| Crystal | Space group | System | Theory | Remark | Result | expt. |
|---|---|---|---|---|---|---|
| La2CuZnSi2 | P-6m2 | - | SevenNet-l3i5 (machine-learned potential) | - | lowest q = 0 optical phonon frequency ν_opt (minus sign if imaginary) 68.40 1/cm | - |
| B2O6PbRa | R-3 | Si-on-B substitution (SiB), sublattice concentration 1/8 | r2SCAN meta-GGA | - | average nearest-neighbor distance at the 3-coordinate dopant site 1.699 Å; change in average atomic volume 1.377 % | - |
| intermetallic TaIr5 | Cmmm | (100) surface, 3.9-Å-thick slab | r2SCAN meta-GGA | - | density of states within about 0.2 eV of the Fermi energy 1.387 states/eV per atom | - |
| lithium zinc silicide (Li2ZnSi) | P6_3/mmc | (0001) surface, 12.2-Å-thick slab | DFT-LDA | doubtful | work function 2.1 eV | - |
| HgSSe2Zn2 | Imm2 | - | HSE06 hybrid DFT | - | calculated energy gap 1.4 eV | - |
| scandium aluminum nitride (Sc5AlN6) | Pmmm | neutral Al vacancy (VAl), 48-atom simulation cell | HSE06 hybrid DFT | - | calculated maximum bandgap in the neighbourhood of the Fermi energy 1.284 eV; calculated HOMO-LUMO energy gap ΔEHL 0.000 eV | - |
| AlCOY | P6_3mc | - | HSE06 hybrid DFT | - | calculated energy gap 2.2 eV | - |
| tribarium silicate | I4/mcm | - | GW (G₀W₀@r2SCAN) | - | calculated maximum bandgap in the neighbourhood of the Fermi energy 5.100 eV; calculated HOMO-LUMO energy gap ΔEHL 5.100 eV | - |
| palladium nickel antimonide (PdNiSb) | F-43m | (110) surface, 4.1-Å-thick slab | HISS | doubtful: it includes the strain energy of another functional's geometry | surface energy per unit area 1.2 J/m^2 | - |
| Ge2SeO3 | P21 | - | MACE-MPA-0 (machine-learned potential) | - | ΔEf -1.3 eV atom⁻¹ | - |
| Mg3RhAg | Cmcm | neutral C interstitial, 30-atom cell, from the pure elements | SCAN | doubtful: it includes the strain energy of another functional's geometry | formation energy E_f 1.5 eV | - |
| zirconium titanium nitride (Zr2TiN) | P6_3/mmc | - | GGA-PBEsol | - | density of states within about 0.2 eV of the Fermi energy 0.945 states/eV per atom | - |
| intermetallic MnFe2Ni3 | P4/mmm | (101) surface, 4.8-Å-thick slab | SCAN+rVV10 | - | magnetization M 2.0 μB/atom | - |
| MoS5Te3W3 | Cm | neutral Mo-on-Te antisite defect (MoTe) (site 3 of 3), 24-atom simulation cell | rVV10 | - | total spin magnetic moment of the cell 2 μB; largest atomic spin magnetic moment 1.440 μB | - |
| intermetallic MgLaRu | P-62m | (10-10) surface, 6.3-Å-thick slab | r2SCAN meta-GGA | - | work function 2.7 eV | - |
| Mg4PdBi | C2/c | (001) surface, 5.3 Å film | r2SCAN meta-GGA | - | average nearest-neighbor distance 2.679 Å; slab thickness d between the centres of the outermost atoms 3.854 Å; shortest interatomic distance 2.599 Å | - |
| Cu3Au-type Mn3Sb | - | - | PBEsol+DMFT | - | long-time d-shell moment in the paramagnet (maximum over sites) 3.532 μB; max. instantaneous d moment 3.679 μB | - |
| intermetallic LaYGaAl | F-43m | - | r2SCAN meta-GGA | - | length of lattice vector a 7.387 Å | - |
| In3Al2P5 | Cm | - | HSEsol | - | calculated energy gap 2.1 eV | In3Al2P5 (alloy, P63mc): band gap = 2.23 eV (nanostructure, 300 K, photoluminescence) |
| H2SSeY2 | P-3m1 | neutral S-on-Se antisite defect (SSe), 54-atom simulation cell | HSE06 hybrid DFT | - | calculated maximum bandgap in the neighbourhood of the Fermi energy 2.805 eV; calculated HOMO-LUMO energy gap ΔEHL 2.805 eV | - |
| CaGa2O4 | Fd-3m | Cd substituting for Ca, 1 in 4 | r2SCAN meta-GGA | - | length of lattice vector a 8.670 Å; average nearest-neighbor distance at the 4-coordinate dopant site 2.138 Å; change in average atomic volume -0.635 % | - |
| intermetallic CaPt2 | P6_3/mmc | neutral B at an interstitial site (B_i), 36-atom simulation cell, Pt-rich chemical potentials | r2SCAN meta-GGA | - | formation energy E_f 0.9 eV | - |
| cesium lutetium silver chloride (Cs2LuAgCl6) | Fm-3m | neutral Ag vacancy (VAg), 40-atom simulation cell | r2SCAN meta-GGA | - | total spin magnetic moment of the cell 1 μB; largest atomic spin magnetic moment 0.144 μB | - |
| Ge9Si7 | R3m | Al-on-Ge substitution (AlGe) (site 6 of 9), sublattice concentration 1/27 | r2SCAN meta-GGA | - | calculated HOMO-LUMO energy gap ΔEHL 0.000 eV | - |